trevorite (NiFe2O4) / r²SCAN / volume: 10.6 Å³ per atom
YTh2FeSb6 (C2) / r²SCAN / volume: 27.5 Å³ per atom
Mn2NiGa (Pmma) / r²SCAN+rVV10 / volume: 12.9 Å³ per atom
Cs3As (P63cm) / r²SCAN+rVV10 / volume: 45.4 Å³ per atom [expt.: volume = 46.77 Å³/atom (293 K, diffraction)]
RbAlO2 (Fd-3m) / HSE06 / volume: 16.2 Å³ per atom [expt.: volume = 15.47 Å³/atom (diffraction)]
Li3CuB3O7 (P-1) / r²SCAN / volume: 9.7 Å³ per atom
TlGaSe2 (R-3m), non-spin-polarized / PBE / volume: 25.1 Å³ per atom [expt.: TlGaSe2 (I4/mcm): volume = 26.01 Å³/atom (diffraction)]
Cu3VTeS3 (R3m) / r²SCAN / volume: 20.8 Å³ per atom
TlAg3Te2 (Pmn21) / PBE / volume: 29.3 Å³ per atom
LuBiTe2S (R3m) / r²SCAN+D4 / volume: 30.0 Å³ per atom
MgGa2S4 (I-4) / vdW-DF3-opt2 / volume: 22.0 Å³ per atom [expt.: MgGa2S4 (C2/c): volume = 20.81 Å³/atom (diffraction)]
LaMn2Ni3 (P6/mmm) / r²SCAN / volume: 15.7 Å³ per atom